DFT results

With DFT (LDA), we obtain for AlGaTe3 (Cc) (remark: without LO-TO splitting) a top zone-centre optical mode of 338 cm-1.

With DFT-r2SCAN, we obtain for Cd5HgSe4Te2 (P3m1) (remark: without LO-TO splitting) a top zone-centre optical mode of 192 cm-1.

Calculations on CdPb3S3Se (R3m) (in the CdHg3S3Se lattice) with DFT-PBEsol (remark: doubtful: a control may not isolate what it is meant to, or may not be quite as described; without LO-TO splitting) yield a top zone-centre optical mode of 292 cm-1.

With PET-OMat-S+D3(BJ) (machine-learned potential), we obtain for ordered Cd0.75Zn0.25Te (Amm2) (under uniaxial strain of +3% in the [100] direction) (remark: without LO-TO splitting) a top zone-centre optical mode of 168 cm-1.

Calculations on Heusler HfPd2Sn with DFT-PBEsol (remark: without LO-TO splitting) yield a top zone-centre optical mode of 147 cm-1.

With MACE-MPA-0 (machine-learned potential), we obtain for NiPSi (F-43m) (remark: without LO-TO splitting) a top zone-centre optical mode of 240 cm-1.

Calculations on PRhS (P2_13) with DFT-PBEsol (remark: without LO-TO splitting) yield a top zone-centre optical mode of 458 cm-1.

With GFN1-xTB (tight binding), we obtain for ordered InP0.8Sb0.2 (I-4m2) (under biaxial strain of -1% in the (001) plane) (remark: without LO-TO splitting) a top zone-centre optical mode of 351 cm-1.

Calculations on Ga2O5Zn2 (R3m) (under biaxial strain of -3% in the (10-10) plane) with DFT-r2SCAN (remark: without LO-TO splitting) yield a top zone-centre optical mode of 694 cm-1.

Calculations on ordered CdS0.2Te0.8 (I-4) (shear strain of +1.12% between the [001] and [110] directions) with DFT-PBEsol (remark: without LO-TO splitting) yield a top zone-centre optical mode of 256 cm-1.

Calculations on Ba2LaO6Ta (C2/m) (at 2.5 GPa) with DFT-PBEsol (remark: without LO-TO splitting) yield a top zone-centre optical mode of 786 cm-1.

Calculations on AlGaIn3Sb5 (R3m) (shear strain of +1.5% between the [0001] and [1-100] directions) with DFT-r2SCAN (remark: without LO-TO splitting) yield a top zone-centre optical mode of 314 cm-1.

Calculations on BaO3 (Aea2) (at 5 GPa) with PBE0+SOC (remark: without LO-TO splitting) yield a top zone-centre optical mode of 988 cm-1.

Calculations on ZrAgCuSn (F-43m) with MACE-MPA-0 (machine-learned potential) (remark: without LO-TO splitting) yield a top zone-centre optical mode of 149 cm-1.

Calculations on Al2GaN4Sc (P4mm) (at 2 GPa) with DFT-PBEsol (remark: without LO-TO splitting) yield a top zone-centre optical mode of 749 cm-1.

Calculations on PtSi4C4Sn (P3m1) (+1.5% biaxial strain in the (11-20) plane) with DFT-PBEsol (remark: without LO-TO splitting) yield a top zone-centre optical mode of 862 cm-1.

With PET-OMAD-S (machine-learned potential), we obtain for In5YZn (P4/mmm) (remark: without LO-TO splitting) a top zone-centre optical mode of 170 cm-1.

Calculations on MnTaTi (Imma) with PET-OMat-S (machine-learned potential) (remark: without LO-TO splitting) yield a top zone-centre optical mode of 421 cm-1.

Calculations on AgCo2Hf (P4/mmm) (in the HfCo2Cu lattice) with DFT-r2SCAN (remark: without LO-TO splitting) yield a top zone-centre optical mode of 289 cm-1.

Calculations on FrGaO2 (I-42d) with DFT-PBEsol (remark: without LO-TO splitting) yield a top zone-centre optical mode of 784 cm-1.

With DFT-PBEsol, we obtain for AlLaSe2 (P2_1) (in the LaGaSe2 lattice) (remark: without LO-TO splitting) a top zone-centre optical mode of 311 cm-1.

With DFT-HSE06, we obtain for CoNi2Pt (P4/mmm) (remark: doubtful: the cell isn't fully relaxed; without LO-TO splitting) a top zone-centre optical mode of 248 cm-1.

With MACE-MPA-0 (machine-learned potential), we obtain for Co2FeNPd (P4/mmm) (shear strain of +2.25% between the [110] and [001] directions) (remark: without LO-TO splitting) a top zone-centre optical mode of 421 cm-1.

Calculations on Cl4O2Rb2Ru (I4/mmm) with DFT-r2SCAN (remark: without LO-TO splitting) yield a top zone-centre optical mode of 911 cm-1.

With rVV10, we obtain for Cl2F2La2Se (R-3m) (under uniaxial strain of +1.2% in the [1-100] direction) (remark: without LO-TO splitting) a top zone-centre optical mode of 311 cm-1.

Calculations on PNO (P32) with DFT-PBEsol (remark: without LO-TO splitting) yield a top zone-centre optical mode of 1308 cm-1.

Calculations on LaCuAu2 (I4/mmm) with DFT-PBEsol (remark: without LO-TO splitting) yield a top zone-centre optical mode of 138 cm-1.

Measurements on unstrained BaO (Fm-3m) find a highest zone-centre phonon of 146 cm⁻¹ (infrared TO mode). Calculations on NiAs-type BaO (P63/mmc) (+2.4% uniaxial strain along [1-100]) with SG4 (remark: without LO-TO splitting) yield a top zone-centre optical mode of 422 cm-1.

Calculations on K2BaMo2O8 (R-3m) (+1% uniaxial strain along [1-100]) with DFT-r2SCAN (remark: without LO-TO splitting) yield a top zone-centre optical mode of 919 cm-1.

With DFT-HSE06, we obtain for L12-ordered Fe3Pt (under biaxial strain of -2.4% in the (110) plane) (remark: without LO-TO splitting) a top zone-centre optical mode of 269 cm-1.

Calculations on AsBePSn (I2_12_12_1) with DFT-r2SCAN (remark: without LO-TO splitting) yield a top zone-centre optical mode of 541 cm-1.

Calculations on ordered W0.25Mo0.75 (Immm) with DFT-r2SCAN (remark: without LO-TO splitting) yield a top zone-centre optical mode of 268 cm-1.